Simulation summary

Calculations on NaKTe (No. 189) with HSE06 yield an average volume per atom of 34.2 A^3/atom. Measurements on NaKTe (Pnma) find a volume of 33.78 Å³/atom (diffraction).
Calculations on CSi3 (No. 31) with PET-OMAD-S (machine-learned potential) yield an average volume per atom of 14.3 A^3/atom.
Calculations on BaOBr (C2/m) with r²SCAN+D3(BJ) yield an average volume per atom of 25.7 A^3/atom.
Calculations on Tl4HgCd3Cl4 (No. 121) ((001) in-plane biaxial strain of +2.4%) with PET-OMat-S (machine-learned potential) yield an average volume per atom of 32.7 A^3/atom.
Calculations on AgMnInSe3 (P1) with r2SCAN yield an average volume per atom of 27.0 A^3/atom.
Calculations on ScYN2 (P4/nmm) with r2SCAN yield an average volume per atom of 13.2 A^3/atom.
Calculations on Ba2HfTiRh2P4 (C222) with PET-OMAD-S (machine-learned potential) yield an average volume per atom of 20.6 A^3/atom.
With rMS-RPBEl, we obtain for TiWTa2 (No. 225) an average volume per atom of 16.9 A^3/atom.
With TPSS, we obtain for Mg2K2PSb (No. 99) an average volume per atom of 29.0 A^3/atom.
With SCAN+rVV10, we obtain for In2BNSb2 (No. 8) an average volume per atom of 21.7 A^3/atom.
Calculations on InLuTe2 (No. 160) with PET-OMAD-S (machine-learned potential) yield an average volume per atom of 30.9 A^3/atom.
With PBEsol, we obtain for Ga2Ti6C (No. 123) (ε_[001] = +1%, uniaxial) an average volume per atom of 14.8 A^3/atom.
Calculations on Ti4Ga3 (P6/mmm) with r²SCAN+D3(BJ) yield an average volume per atom of 15.3 A^3/atom.
With rigid-ion Morse (force field), we obtain for ZrMgO3 (No. 74) an average volume per atom of 12.0 A^3/atom.
With PET-MAD-S 1.6 (machine-learned potential), we obtain for Ta2W4Ti (R-3m) an average volume per atom of 16.5 A^3/atom.
Calculations on BiCu2CsCl6 (No. 148) with PBEsol yield an average volume per atom of 32.3 A^3/atom.